Computed values

LaRhNiSnSb [Cmme, #67], In<sub>Sb</sub>, substituted fraction x = 1/6
functional: MACE-MPA-0 (machine-learned potential)
substitution energy: 1.04 eV

Hf3TaS2TeSe5 [Pm]
functional: rVV10
bulk elastic modulus: 34 GPa

ordered MoAs<sub>0.75</sub>P<sub>0.25</sub> [Pm, #6], Si<sub>As</sub> (site 1 of 3), substituted fraction x = 1/12
functional: DFT-PBEsol
DOS near E<sub>F</sub> (about ±0.4 eV): 0.606 states/eV per atom

CuTi4InSe8 [I-4m2]
functional: DFT-PBEsol
DOS near E<sub>F</sub> (about ±0.4 eV): 0.600 states/eV per atom
spin polarization P close to the Fermi level: 26.70 %
maximum spin magnetic moment on a single atom: 0.415 μ_B

Rb2BaSn2Se4 [C2/m], (010) surface, 8.5 Å film
functional: DFT-PBEsol
valence band maximum below the vacuum level: 3.82 eV

Hf2RhAl3 [R-3m], Fe substituting for Rh, 1 in 4
functional: WC
remark: doubtful: it includes the strain energy of another functional's geometry
substitution energy: 1.50 eV

Zr2AuAg [I4/mmm], Cd substituting for Ag, 1 in 8
functional: HLE17
DOS near E<sub>F</sub> (about ±0.4 eV): 1.027 states/eV per atom

intermetallic Mn<sub>2</sub>CoPd<sub>2</sub>Ni<sub>3</sub> [Pmm2, #25], neutral Vac<sub>Ni</sub> (next to 4 Mn, 2 Ni and 6 Pd), relative to the pure elements, supercell of 32 atoms
functional: DFT-PBEsol
formation energy E<sub>f</sub>: 1.68 eV

(0 1 0) intermetallic TiMo<sub>3</sub> surface [P2<sub>1</sub>/m, #11], film thickness 4.4 Å
functional: DFT (LDA)
DOS near E<sub>F</sub> (about ±0.2 eV): 1.469 states/eV per atom

MnAu6Ag2 [C2/m], (100) surface, 8.6 Å film
functional: MS-B86bl
magnetic moment: 0.52 μB/atom

ruthenium thallium fluoride RuTlF<sub>6</sub> [R-3m, #166], (11-20) surface plane, film thickness 11.6 Å
functional: HISS
magnetic moment: 0.38 μB/atom

Sr3Cu2Sn4 [C2/m], (110) surface, 8.5 Å film
functional: BEEF-vdW
DOS near E<sub>F</sub> (about ±0.2 eV): 0.673 states/eV per atom

(11-20) GaAlNP surface [P3m1, #156], film thickness 5.2 Å
functional: WC
electron affinity: 4.25 eV

In6GaP7 [P1], Se substituting for P (site 2 of 4), 1 in 14
functional: mBEEF
remark: doubtful: it includes the strain energy of another functional's geometry
substitution energy: 0.48 eV

CsRb2I3Br6 [C2/m]
functional: r2SCAN+D3(BJ)
remark: doubtful: it includes the strain energy of another functional's geometry
mixing enthalpy with respect to R-3m CsIBr<sub>2</sub> and R-3m RbIBr<sub>2</sub>: 0.466 meV atom⁻¹

silver rhodium bromide Ag<sub>2</sub>RhBr<sub>6</sub> [P-31m, #162]
functional: HSE06+D3(BJ)
theoretical energy band gap: 0.00 eV

potassium copper sulfide KCuS [Pnma, #62], (0 0 1) surface plane, film thickness 15.5 Å
functional: PET-OMat-S (machine-learned potential)
specific surface energy: 0.33 J/m²

ordered Cd<sub>0.25</sub>Zn<sub>0.75</sub>Se [P-4m2, #115], Sb<sub>Zn</sub> (site 1 of 2), x_Sb = 16.7%
functional: DFT-r2SCAN
theoretical max. energy gap near E<sub>F</sub>: 0.719 eV
theoretical HOMO-LUMO energy gap ΔE<sub>HL</sub>: 0.000 eV
lab value: Cd0.25Zn0.75Se (alloy, F-43m): band gap = 2.46 eV (film, 15 K, photoluminescence)

(1 0 0) SrAg<sub>2</sub>GeSi surface [I4mm, #107], film thickness 8.7 Å
functional: rev-vdW-DF2
DOS near E<sub>F</sub> (about ±0.2 eV): 0.350 states/eV per atom

intermetallic AgAl<sub>6</sub> [R-3m, #166]
functional: PET-MAD-S 1.6 (machine-learned potential)
heat of formation: -0.01 eV/atom

La2Rh3Zn [P63/mmc], (10-10) surface, 9.6 Å film
functional: DFT-HSE06
theoretical energy band gap: 0.00 eV

BaBiO<sub>3</sub> (barium bismuth oxide) [R3, #146], neutral Vac<sub>Bi</sub> (site 1 of 2), relative to the pure elements, supercell of 30 atoms
functional: DFT-PBEsol
formation energy E<sub>f</sub>: 6.45 eV

La<sub>2</sub>Zr<sub>2</sub>O<sub>5</sub>Te<sub>2</sub> [I4/mmm, #139]
functional: N12
remark: doubtful: it includes the strain energy of another functional's geometry
heat of formation: -2.86 eV/atom

intermetallic Ta<sub>3</sub>Mn [P4/mmm, #123], vanadium substitutional on tantalum (13-fold site), substituted fraction x = 1/24
functional: DFT-r2SCAN
substitution energy: 0.28 eV